Calculated properties

Crystal, Symmetry, Case, observed, Functional, Remark, Result
Y2Sc2Ga2O, I4/mmm, -, -, r2SCAN, -, shear modulus 64 GPa; Young's modulus of elasticity 154 GPa
Cs2ZrO3, Cmcm, -, -, HSE06, -, ΔEf -2.49 eV atom⁻¹
monoclinic Ba2 Bi1 Nd1 O6, "C2/m, No. 12", -, -, HSE06, 4f levels left out, calculated Eg^dir 3.61 eV; bandgap calculated with spin–orbit coupling (SOC) 3.50 eV
tetragonal Au3 Ba1 Ge1, "I4mm, No. 107", -, -, r2SCAN, -, magnetic moment per atom 0.00 μB/atom
double perovskite Ca2ScTaO6, -, (10-1) surface plane, -, r2SCAN, -, surface formation energy 1.37 J/m^2
tetragonal Ga5 Pt1 U1, "P4/mmm, No. 123", -, -, r2SCAN, -, volume per atom 18.4 Å³/atom
LuScO3, P63cm, -, -, r2SCAN, -, shear modulus 77 GPa; Young's modulus of elasticity 200 GPa
tetragonal Pd1 Sb3 Zr2, "P-4m2, No. 115", (111) surface plane, -, LDA, -, work function 4.51 eV
orthorhombic Bi1 Ga1 O4, "Cmmm, No. 65", (311) surface plane, -, r2SCAN, -, ionization potential 6.00 eV
tetragonal F10 Tl4 Zn3, "I4/mmm, No. 139", -, -, r2SCAN+rVV10, -, crystal elongation from the Wulff construction 1; flatness of the Wulff construction 2.165; area fraction of the dominant facet family in the Wulff shape 53 %; area-weighted mean surface energy from the Wulff construction 0.38 J/m^2; energy of formation of a 5 nm nanocrystal -2.270 eV atom⁻¹
MgZrBi, P4/nmm, -, -, PBEsol, -, magnetic moment per atom 0.00 μB/atom
monoclinic B16 Mo1 Pt15, "Cm, No. 8", isolated Mo impurity, -, r2SCAN, -, dissolution energy of the dopant 0.22 eV; dissolution energy per dopant atom at saturation 1.57 eV; solute misfit volume ΔV -0.9 Å3; dopant–vacancy binding energy 0.26 eV
tetragonal Ag2ZnSnS4 (AZTS), "I-42m, No. 121", -, "Ag2ZnSnS4 (pirquitasite, I-4): density 4.822 g/cm³ (X-ray density, natural mineral)", r2SCAN+rVV10, -, density ρ 4.86 g/cm^3; E_compound − E_competing phases 27 meV atom⁻¹; E_coh 3.42 eV atom⁻¹
rhombohedral ordered Mg0.5Cd0.5Te0.5Se0.5, "R3m, No. 160", -, -, r2SCAN+rVV10, -, B0 45 GPa
orthorhombic Ag2S (silver(I) sulfide), "Cmcm, No. 63", -, Ag2S (P21/c): volume 18.90 Å³/atom (diffraction), r2SCAN, -, volume per atom 20.4 Å³/atom
rhombohedral Bi7 Ca12 Ge12 In1 O48, "R-3, No. 148", -, -, r2SCANh, -, calculated bandgap energy 3.93 eV
trigonal Mg5 Nb1 Rh6, "P-3m1, No. 164", (10-11) surface plane, -, r2SCAN, -, work function 3.72 eV
monoclinic Ag2 Hg1 S1 Se3 Si1, "Cm, No. 8", (110) surface plane, -, r2SCAN+rVV10, -, surface formation energy 0.41 J/m^2
rhombohedral Bi1 Lu1 Te3, "R3m, No. 160", -, -, HSE06, -, calculated Eg^dir 1.42 eV
hexagonal Ge1 Li1 Zn1, "P-6m2, No. 187", (0001) surface plane, -, r2SCAN, "on the Li side of (0001), with the saddle 0.02 eV below the gas", r2SCAN activation energy for H2O dissociation from the gas phase 0.00 eV
monoclinic Bi3 La1 Te6, "P2_1/m, No. 11", -, -, r2SCAN+rVV10, -, B0 33 GPa
rhombohedral In1 Se8 Ti4, "R-3m, No. 166", -, -, r2SCAN+rVV10, -, ΔEf -1.21 eV atom⁻¹
Mn9Co4Ga11, C2/m, -, -, r2SCAN, -, B0 102 GPa
BaIn, Pm-3m, no spin, -, r2SCAN, -, density ρ 5.40 g/cm^3; DOS(EF) 0.721 per eV per atom